V3Ga in Cmmm / PBE / mean density of states in a window of roughly ±0.2 eV centred on E_F: 1.133 states/eV per atom / mean Fermi velocity ⟨v_F⟩: 2.834 10⁵ m/s
gallium antimonide-I / PBE / lattice constant a: 6.215 Å / crystal density: 5.298 g/cm³ / mean nearest-neighbour distance: 2.691 Å / minimum Ga–neighbor distance d_min: 2.691 Å [experiment: a = 6.118 Å (zinc blende), density = 5610 kg/m³, or 5.61 g/cm³ (zincblende, 298 K)]
NaGdO2 in I41/amd, +3% biaxial strain in the (001) plane / r2SCAN0 / largest local spin magnetic moment μ_spin: 6.905 Bohr magnetons
PbPt2S2Te in P-4m2, (100) biaxial strain, ε = +1.6% / PET-OMAD-S (machine-learned potential) / volume: 24.4 Å3/atom
manganese(II) telluride (MnTe) in R-3m / WC / mean density of states in a window of roughly ±0.4 eV centred on E_F: 0.269 states/eV per atom / largest local spin magnetic moment μ_spin: 4.024 Bohr magnetons [experiment: MnTe (NiAs type, P63/mmc): ordered moment = 5 μB (for Mn)]
lead(II) chloride (PbCl2) in P42/mnm, at the lattice parameters of CaCl2 / r2SCAN / orientationally averaged effective hole mass (harmonic average): 0.876 m_0
Hf3NbO8 in Amm2 / PBE / mean density of states in a window of roughly ±0.4 eV centred on E_F: 0.310 states/eV per atom
LiFeS2 in P-3m1 / PBE / mean density of states in a window of roughly ±0.2 eV centred on E_F: 0.841 states/eV per atom / mean Fermi velocity ⟨v_F⟩: 1.311 10⁵ m/s / spin polarisation in the vicinity of the Fermi level: -93.54 % / largest local spin magnetic moment μ_spin: 0.884 Bohr magnetons
fluorite-type LuH2 in Fm-3m, +0.5% biaxial strain in the (111) plane / PBEsol (remark: without LO-TO splitting) / ω_max(Γ): 1201 1/cm [experiment: unstrained LuH2 (Fm-3m): highest zone-centre phonon = 1200 cm⁻¹ (powder, Raman spectroscopy)]
IrPtSi2 in Pmn21 / LDA / volume: 14.2 Å3/atom
GeGa4Te7 in P-3m1 / PET-MAD-S 1.6 (machine-learned potential) (remark: doubtful: it includes the strain energy of another functional's geometry) / enthalpy of formation: -0.20 eV/atom
calcium metaniobate (CaNb2O6) in P42/mnm, (001) biaxial strain, ε = -1.2% / PET-OMAD-S (machine-learned potential) / strain-induced change in total energy: 3.392 meV per atom / avg. in-plane stress (+ = tension): -3.690 GPa